Calculated properties

Task: estimate the HSE result for TiTaMoIr (space group F-43m).
Answer: ΔE_f -0.73 eV per atom

Q: What does vdW-DF-C09 give for rhombohedral RhCdH6 (space group R-3, #148)?
A: The mean atomic volume is 8.0 Å3/atom.

Task: estimate the GGA-PBEsol result for Sc2AlCo3 (space group R-3m) (on the lattice of Sc2FeCo3).
Answer: density of states within about 0.2 eV of the Fermi energy 1.272 states/eV per atom, Voigt–Reuss–Hill shear modulus 64.09 GPa, VRH-averaged elastic modulus E 171.9 GPa, C11 300.3 GPa, C12 126.2 GPa and C13 129.7 GPa

Task: estimate the HSE result for cubic Co2Ta (space group Fd-3m, #227) (-4.5% strain along the [111] axis, no transverse cell relaxation).
Answer: calculated VBM–CBM gap 0.00 eV

Q: What does SevenNet-0+D3(BJ) (machine-learned potential) give for orthorhombic HoSCl (space group Pmmn, #59) (+1.5% strain along the [001] axis, no transverse cell relaxation)?
A: The strain-induced change in total energy is 0.453 meV/atom and the uniaxial stress σ (positive in tension) is 0.353 GPa.

Q: What does r²SCAN+SOC give for orthorhombic In2La2ZnMg (space group Cmcm, #63)?
A: The mean atomic volume is 27.8 Å3/atom.

Task: estimate the GGA-PBEsol result for tetragonal Ni2PtMn (space group P4/mmm, #123).
Answer: ρ 12.62 g cm⁻³, mean nearest-neighbour distance 2.576 Å, lattice parameter a 3.644 Å, unit-cell parameter c 3.641 Å and average nearest-neighbor distance at the 12-coordinate Mn site 2.576 Å

Q: What does MACE-MPA-0 (machine-learned potential) give for orthorhombic CoLiN (space group Pmn2_1, #31) ((010) plane strained biaxially by +4.5%)?
A: The mean atomic volume is 10.1 Å3/atom.

Task: estimate the PBEsol+DMFT result for hexagonal RuMnP (space group P-62m, #189) (remark: not the ground state).
Answer: calculated VBM–CBM gap 0.00 eV

Task: estimate the LAK result for trigonal Al2Co2Ge (space group P-3m1, #164) (remark: doubtful: it includes the strain energy of another functional's geometry).
Answer: ΔE_f -0.15 eV per atom

Task: estimate the GGA-PBEsol result for Ni3Cd (space group I4/mmm).
Answer: density of states within about 0.2 eV of the Fermi energy 1.134 states/eV per atom, DOS spin polarization near E_F -53.61 % and largest atomic spin magnetic moment 0.344 μB

Task: estimate the r²SCAN result for LiMgFeO3 (space group Imm2).
Answer: ΔE_f -2.30 eV per atom

Task: estimate the GW (G0W0@HSE06) result for rhombohedral Sb2Te3 (space group R-3m) (+3.6% shear strain between [11-20] and [1-100]).
Answer: calculated minimum direct band gap 0.244 eV

Measurements on unstrained B2O3 (α, hexagonal, P3121) find a band gap of 9.0 eV.
Task: estimate the DFT-LDA result for alpha-B2O3 (space group P3_121, #152) (under uniaxial strain of -1.5% in the [0001] direction).
Answer: calculated VBM–CBM gap 6.23 eV

Q: What does r²SCAN give for tetragonal RhPtW6 (space group P4/mmm, #123)?
A: The ρ is 18.71 g cm⁻³, the mean nearest-neighbour distance is 2.794 Å, the lattice parameter a is 3.962 Å, the unit-cell parameter c is 7.921 Å and the average nearest-neighbor distance at the 12-coordinate Rh site is 2.795 Å.

Q: What does HSE give for orthorhombic Pd5Re (space group Cmmm, #65)?
A: The ΔE_f is 0.06 eV per atom.

Task: estimate the r²SCAN result for Pb5S2Se2Te (space group C2/m).
Answer: average nearest-neighbor distance at the 6-coordinate Pb site 3.091 Å

Q: What does HSE give for rhombohedral Ga3Fe4Ge (space group R3, #146)?
A: The net spin moment is 1.11 Bohr magnetons per atom.

Task: estimate the r²SCAN result for triclinic AgTiBr6 (space group P-1, #2).
Answer: ΔE_f -1.02 eV per atom

Task: estimate the rVV10 result for triclinic C20H12N4NiS8 (space group P-1, #2) (at 2 GPa).
Answer: net spin moment 0.02 Bohr magnetons per atom

Q: What does DFT-LDA give for trigonal AlNdSi2 (space group P-3m1, #164) ((0001) plane strained biaxially by +1.6%)?
A: The net spin moment is 0.86 Bohr magnetons per atom.

Task: estimate the GGA-PBEsol result for Fe2AlGe (space group Fmm2) (no spin).
Answer: calculated VBM–CBM gap 0.00 eV

Task: estimate the GGA-PBEsol result for NaCuZrS3 (space group Cmcm).
Answer: mean atomic volume 19.0 Å3/atom

Task: estimate the GGA-PBEsol result for orthorhombic AlGa2PAs2 (space group Imm2, #44) ((010) plane strained biaxially by -1%).
Answer: strain-induced change in total energy 2.321 meV/atom and average in-plane normal stress (+ tensile, − compressive) -1.626 GPa

Q: What does HISS give for orthorhombic C12H14Ru (space group P2_12_12_1, #19) (at 3 GPa)?
A: The calculated minimum direct band gap is 4.345 eV.

Task: estimate the rVV10 result for tetragonal Ni4Pd3Fe (space group I4/mmm, #139).
Answer: mean atomic volume 13.1 Å3/atom

Q: What does DFT-LDA give for cubic InCuPdTa (space group F-43m, #216)?
A: The density of states within about 0.2 eV of the Fermi energy is 0.486 states/eV per atom and the ⟨v_F⟩ is 4.439 10⁵ m/s.

Q: What does GGA-PBEsol give for La2Mn2CSi2 (space group C2/m)?
A: The ΔE_f is -0.56 eV per atom.

In the lab, WB (I41/amd) at ambient pressure shows a volume of 10.27 Å³/atom (diffraction).
Q: What does SG4 give for MoB-type WB (at 10 GPa)?
A: The mean atomic volume is 10.0 Å3/atom.

Task: estimate the DD-RSH-CAM result for α-Bi2SeO5 (sheared by +5.4% between the [001] and [100] axes).
Answer: calculated VBM–CBM gap 4.96 eV

Q: What does HSE give for tetragonal CuFeAg2P2O8 (space group P-4, #81) (under uniaxial strain of +3% in the [001] direction) (remark: doubtful: it relaxed to a cell whose proportions differ from the given one's by over 8%)?
A: The mean atomic volume is 14.3 Å3/atom.

Task: estimate the GGA-PBEsol result for orthorhombic GaAl3Au2Rh4Mn2Ti4 (space group Fmm2, #42) (under uniaxial strain of +1.5% in the [010] direction).
Answer: density of states within about 0.4 eV of the Fermi energy 0.453 states/eV per atom, strain-induced change in total energy 1.844 meV/atom and uniaxial stress σ (positive in tension) 2.802 GPa